Calculated properties

Within PET-OMat-S (machine-learned potential), W5Te8 (C2/m) is found to have an atomic volume of 24 Å³ per atom.

Experimentally, C16H8N2 (P-1) at ambient pressure has a volume of 10.40 Å³/atom (293 K, diffraction). Within rVV10, C16H8N2 (P-1) (at 3 GPa) is found to have an atomic volume of 9 Å³ per atom.

Within MACE-MPA-0 (machine-learned potential), LaLuCu2O6 (R32) (at 12 GPa) is found to have an atomic volume of 11 Å³ per atom.

In experiments on C18H12 (C2/c) at ambient pressure, the volume is 9.49 Å³/atom (125 K, diffraction). Within PET-OMAD-S+D3(BJ) (machine-learned potential), monoclinic C₁₈H₁₂ (No. 15) (at 0.5 GPa) is found to have an atomic volume of 9 Å³ per atom.

Within GGA-PBEsol, tetragonal Ta₅WMn₄ (No. 123) (at 12 GPa) is found to have an atomic volume of 14 Å³ per atom.

Within r²SCAN, Ru9Al (P-6m2) is found to have an atomic volume of 14 Å³ per atom.

tetragonal LiBaTeF (No. 129) was studied in GGA-PBEsol, where its atomic volume equals 24 Å³ per atom.

orthorhombic Ba₄Hf₃TiO₁₂ (No. 38) was studied in GGA-PBEsol, where its atomic volume equals 14 Å³ per atom.

AgLiWO4 (I-4) was studied in GGA-PBEsol, where its atomic volume equals 16 Å³ per atom.

tetragonal Si₅C₃ (No. 115) (at 1.5 GPa) was studied in non-SCC DFTB (tight binding), where its atomic volume equals 14 Å³ per atom.

Within r2SCAN+rVV10, BaMg2Ni3 (P4/mmm) is found to have an atomic volume of 17 Å³ per atom.

WMo3VC5 (Amm2) (+2% uniaxial strain along [001]) was studied in GGA-PBEsol, where its atomic volume equals 10 Å³ per atom.

Ti2Bi (I4/mmm) was studied in r²SCAN, where its atomic volume equals 20 Å³ per atom.

tetragonal TaNb₂Mn₃ (No. 139) (I4/mmm ordered phase, 67% dissimilar pairs) was studied in GGA-PBEsol, where its atomic volume equals 14 Å³ per atom.

Within GGA-PBEsol, gamma′-Co₄N is found to have an atomic volume of 10 Å³ per atom.

tetragonal ZrTa₂Fe₃ (No. 123) was studied in OFR2, where its atomic volume equals 15 Å³ per atom.

trigonal Fe₃CoPdNi (No. 156) was studied in EAM (force field), where its atomic volume equals 12 Å³ per atom.

Within vdW-DF2, hexagonal Sc₃TiO₂ (No. 194) (at 6 GPa) is found to have an atomic volume of 14 Å³ per atom.

Within mBEEF, orthorhombic In₂Al₂PAs₃ (No. 35) (+1.5% biaxial strain parallel to (001)) is found to have an atomic volume of 25 Å³ per atom.

Sr2NbIrO6 (Fm-3m) was studied in SevenNet-l3i5 (machine-learned potential), where its atomic volume equals 13 Å³ per atom.

NbSn3Se8 (P3m1) was studied in r2SCAN+rVV10, where its atomic volume equals 25 Å³ per atom.

Within WC, tetragonal MnGaGe (No. 129) (+2.4% biaxial strain parallel to (001)) is found to have an atomic volume of 15 Å³ per atom.

orthorhombic Hf₂Al (No. 63) was studied in MS-PBEl, where its atomic volume equals 20 Å³ per atom.

monoclinic Pb₃S₂Se (No. 15) was studied in PET-OMAD-S (machine-learned potential), where its atomic volume equals 27 Å³ per atom.

trigonal Pb₆SSe₄Te (No. 156) (+2.4% biaxial strain parallel to (0001)) was studied in GFN1-xTB (tight binding), where its atomic volume equals 27 Å³ per atom.

Within PET-OMat-S (machine-learned potential), trigonal Rh₄NiCu₅ (No. 156) (-0.5% biaxial strain parallel to (0001)) is found to have an atomic volume of 13 Å³ per atom.

Within HSE, Re8Ge (I4/mmm) is found to have an atomic volume of 15 Å³ per atom.

tetragonal V₈Zn (No. 139) (+1% axial strain in the [100] direction) was studied in PET-OMat-S (machine-learned potential), where its atomic volume equals 14 Å³ per atom.

Within MS-PBEl, orthorhombic Ta₃Al₄ (No. 71) is found to have an atomic volume of 16 Å³ per atom.

Within PET-OMAD-S (machine-learned potential), CsRb3Zn2Sn2 (Pm) is found to have an atomic volume of 39 Å³ per atom.

Within r²SCAN, cubic ScHfIn₄ (No. 216) is found to have an atomic volume of 22 Å³ per atom.

Within r2SCAN+rVV10, rhombohedral W₂CoNiSi₂ (No. 166) is found to have an atomic volume of 14 Å³ per atom.